| Compound | Symmetry | Case | Method | Result | expt. |
|---|---|---|---|---|---|
| Zr5CuSb3 (zirconium copper antimonide) | P6_3/mcm | - | r2SCAN | calculated VBM–CBM gap 0.00 eV | - |
| W4B3 (tungsten boride) | C2/m | - | r2SCAN | ΔHf -0.23 eV/atom | - |
| intermetallic CaAg2Ga | Pnma | (201) face | r2SCAN | specific surface energy 0.87 J/m^2 | - |
| strontium nitride (Sr3N2) | Ia-3 | - | r2SCAN | K0 55 GPa | - |
| Sc4V23FeGe24 (scandium vanadium iron germanide) | C2 | - | r2SCAN | volumetric mass density 6.70 g/cm3; E_compound − E_competing phases 8 meV/atom; cohesive energy per atom 4.71 eV/atom; DOS at EF 0.26 per eV per atom | - |
| CoTi2O5 | Cmcm | - | r2SCAN+rVV10 | ΔHf -2.83 eV/atom | - |
| strontium indate (SrIn2O4) | Pnma | - | HSE06 | cell volume per atom 13.2 Å3/atom | volume = 13.10 Å³/atom (diffraction) |
| Ba4Ir2O9 (barium iridium oxide) | P-3m1 | - | r2SCAN | shear modulus μ 51 GPa; E-modulus 129 GPa | - |
| CaCu5-type Cu5Y | P6/mmm | (0001) face, slab: large | RPBE | RPBE adsorption energy of H -0.34 eV | - |
| AgMg2InSe4 (silver magnesium indium selenide) | Pmn2_1 | - | an optimally tuned hybrid (PBE-based, with a spin-orbit correction) | calculated energy difference ΔEg between the smallest direct and fundamental band gaps using the optimally tuned (OT) hybrid 0.00 eV | - |
| O5PSb | C2/c | - | r2SCAN | ΔHf -1.94 eV/atom | - |
| Al2SnO4 (aluminum tin oxide) | Ama2 | Li interstitial (Li_i) | the study of a defect (r2SCAN, against HSE06's band edges, with one trapped carrier's self-interaction removed) | mid-gap defect formation energy in the most favourable chemical-potential limit 1.17 eV; midgap interstitial formation energy E_form relative to the elemental phase -1.36 eV | - |
| Hf2Ta2C3 | C2/m | (101) surface | r2SCAN | specific surface energy 2.33 J/m^2 | - |
| CrCu8In7S8Se8 | C2 | (22-1) face | r2SCAN | specific surface energy 0.48 J/m^2 | - |
| Mn2Sn3O8 (manganese tin oxide) | C2/m | - | r2SCAN+U | calculated VBM–CBM gap 1.19 eV | - |
| ZnPbBiAs (zinc lead bismuth arsenide) | R3m | - | r2SCAN+rVV10 | shear modulus μ 14 GPa; E-modulus 38 GPa | - |